| crystal | symmetry | case | method | remark | calculated electronic band gap [eV] | experiment |
|---|---|---|---|---|---|---|
| wurtzite BeO | P63mc | -0.8% uniaxial strain along [0001] | LDA | - | 7.58 | unstrained BeO (wurtzite, P63mc): band gap 10.6 eV |
| Ru<sub>2</sub>O<sub>3</sub> (diruthenium trioxide) | R-3c | - | PBEsol | - | 0.00 | - |
| ordered Hf<sub>0.5</sub>Ti<sub>0.5</sub>S<sub>2</sub> | P2/m | - | r²SCAN+rVV10 | - | 0.57 | - |
| ScBN2 | Cm | - | PBE | - | 0.68 | - |
| InGaN2 | P-4m2 | - | HSE06@PBE | - | 1.35 | In0.5Ga0.5N (alloy, wurtzite, P63mc): band gap 1.75 eV (film, 295 K, optical absorption) |
| HfGeSi<sub>2</sub>O<sub>8</sub> | Pm | (010) plane strained biaxially by +3% | LAK | - | 2.60 | - |
| ordered BeTe<sub>0.5</sub>Se<sub>0.5</sub> | P-4m2 | - | PBE+D3(BJ) | - | 1.90 | - |
| Au<sub>2</sub>Cu | P-3m1 | - | PBEsol | - | 0.00 | - |
| Mo2S3Se | Pmn21 | +3% biaxial strain in the (010) plane, other dimensions held | GFN1-xTB (tight binding) | doubtful: it relaxed to a cell whose proportions differ from the given one's by over 8% | 0.39 | Mo2S3Se (alloy, P63/mmc): optical gap 1.79 eV (1 layer, photoluminescence) |
| rock-salt BaSe | Fm-3m | +0.75% biaxial strain in the (001) plane | GW (G₀W₀@PBE) | - | 3.04 | unstrained BaSe (NaCl structure, Fm-3m): band gap 3.42 eV (2 K, indirect, X-Gamma) |
| SnGeSe2 | P4mm | - | PBEsol0 | - | 0.97 | - |
| MoAlB MAB phase | - | 5 GPa | PBEsol | - | 0.00 | MoAlB (Cmcm) at ambient pressure: band gap 0 eV (metallic, no gap) |
| Co<sub>2</sub>Pd<sub>2</sub>SiGe | P-6m2 | - | r2SCAN | not the ground state | 0.00 | - |
| HgGa<sub>2</sub>S<sub>4</sub> (mercury gallium sulfide) | C2 | - | HSE06@PBE | - | 2.62 | HgGa2S4 (defect chalcopyrite, I-4): band gap 2.84 eV (298 K) |
| rock-salt sodium fluoride | - | - | HSE06+D3(BJ) | - | 8.26 | band gap 11.5 eV |
| Fe<sub>2</sub>PtMn<sub>9</sub> | P4/mmm | - | PBE | - | 0.00 | - |
| In<sub>6</sub>P<sub>3</sub>As<sub>2</sub>Sb | P1 | - | r2SCAN | doubtful: the gap is so narrow that the bands may be crossed or inverted | 0.09 | - |
| GaAl<sub>2</sub>P<sub>2</sub>As | Cm | (001) plane strained biaxially by +3% | HSE06@PBE | - | 1.79 | - |
| rock-salt BaS | Fm-3m | - | PBEsol0 | - | 3.89 | band gap 3.78 eV |
| Mn<sub>6</sub>AlBSb | P-6 | without spin polarization | SCAN | - | 0.00 | - |
| Ti<sub>3</sub>Mo<sub>5</sub>CN<sub>7</sub> | Cm | (010) plane strained biaxially by +3.6% | PBE | - | 0.00 | - |
| Sc<sub>2</sub>InGa<sub>2</sub>N<sub>5</sub> | Immm | at the lattice parameters of Sc<sub>2</sub>InAl<sub>2</sub>N<sub>5</sub> | r2SCAN | - | 1.71 | - |
| Ga<sub>2</sub>O<sub>3</sub> (gallia) | P3<sub>1</sub>21 | - | HSE06@PBE | - | 3.45 | Ga2O3 (β, monoclinic): band gap 4.8 eV (approximate) |
| anti-K2NiF4-type Ca<sub>4</sub>Sb<sub>2</sub>O | - | - | PBEsol | - | 0.81 | - |